orthorhombic intermetallic RuCu2Al (Pmmm, no. 47) by PET-OMAD-S (machine-learned potential) -> lowest Γ-point phonon frequency excluding acoustic modes (imaginary reported as negative) 128.6 1/cm
monoclinic Fr2Tl2I3Br (Pm, no. 6), under uniaxial strain of +1% in the [001] direction by LC-ωPBE -> computed minimum direct band gap 8.412 eV
rhombohedral In3B2As5 (R3m, no. 160) by DFT-LDA -> heat of formation 0.21 eV per atom
SrTiPd2Al (I-4m2) by HSE06 hybrid DFT -> mean atomic volume 20.5 Å^3/atom
trigonal HgZn2SeTe2 (P3m1, no. 156) by DFT (PBEsol) (remark: without LO-TO splitting) -> top zone-centre optical mode 212 1/cm
monoclinic BaIn2TeSe3 (C2, no. 5) by r2SCAN meta-GGA -> mean atomic volume 33.6 Å^3/atom
trigonal sodium aluminum selenide NaAlSe2 (P-3m1, no. 164) by HSE06 hybrid DFT -> me* 0.39 mₑ
1T-SiTe2 by rVV10 (remark: without LO-TO splitting) -> top zone-centre optical mode 266 1/cm
Rb3AuI2 (Immm) by HSE06 hybrid DFT -> lowest Γ-point phonon frequency excluding acoustic modes (imaginary reported as negative) 32.24 1/cm
rhombohedral Bi2Se3 by rVV10 -> mean atomic volume 29.9 Å^3/atom [lab value: volume = 28.38 Å³/atom (diffraction)]
SiGe (P63mc) by r2SCAN meta-GGA (remark: without LO-TO splitting) -> top zone-centre optical mode 415 1/cm [lab value: Si0.5Ge0.5 (diamond-type random alloy, Fd-3m): highest zone-centre phonon = 490 cm⁻¹ (film, 300 K, Raman scattering)]
rhombohedral titanium gallium nitride Ti2GaN (R-3m, no. 166), pressurized to 10 GPa by HSE06 hybrid DFT -> mean atomic volume 12.2 Å^3/atom
tetragonal strontium ruthenium rhodium germanide Sr2RuRhGe2 (P-4m2, no. 115) by DFT (PBEsol) -> mean atomic volume 22.5 Å^3/atom
trigonal gallium aluminum phosphide GaAl2P3 (P3m1, no. 156) by r2SCAN meta-GGA -> mean atomic volume 20.4 Å^3/atom
ZnCdO2 (P-6m2) by PET-OMat-S (machine-learned potential) (remark: doubtful: the cell and its end members may not have kept one structure) -> CdO–ZnO mixing energy (P63/mmc endmembers as reference) 111.6 meV/atom
Cd2Zn4S5Se (R3m) by r2SCAN meta-GGA -> me* 0.17 mₑ
rhombohedral Ga3AlP2Sb2 (R3m, no. 160), fixed Ga3AlP2As2 cell by HSE06 hybrid DFT (remark: doubtful) -> computed minimum direct band gap 0.406 eV
rhombohedral ordered Cd0.25Hg0.75Te (R3m, no. 160) by r2SCAN meta-GGA -> heat of formation -0.29 eV per atom
orthorhombic cesium calcium iodide CsCaI3 (Cmcm, no. 63) by r2SCAN meta-GGA -> lowest Γ-point phonon frequency excluding acoustic modes (imaginary reported as negative) 32.18 1/cm, mean clamped-ion dielectric constant 3.308, long-wavelength index of refraction (isotropic average) 1.819
tetragonal rubidium cesium silver phosphide RbCsAg4P2 (I-4m2, no. 119) by TM -> mean atomic volume 30.9 Å^3/atom
monoclinic ordered ZrSi0.25Ge1.75 (Cm, no. 8) by DFT (PBEsol) -> mean atomic volume 17.6 Å^3/atom
rhombohedral intermetallic Ti2W3 (R-3m, no. 166) by DFT-LDA -> density of states within about 0.2 eV of the Fermi energy 1.110 states/eV per atom
monoclinic ruthenium germanide RuGe2 (C2/m, no. 12), pressurized to 15 GPa by WC -> computed VBM–CBM gap 0.00 eV
monoclinic strontium tantalum niobium fluoride Sr2TaNbF14 (Pm, no. 6), under biaxial strain of -0.75% in the (001) plane by r2SCAN meta-GGA -> lattice parameter a 4.836 Å, cell length b 7.162 Å, c-axis lattice parameter 6.763 Å, ρ_calc 5.085 g/cm^3, average nearest-neighbour interatomic distance 2.012 Å, shortest Ta–neighbor distance in the first coordination shell 1.913 Å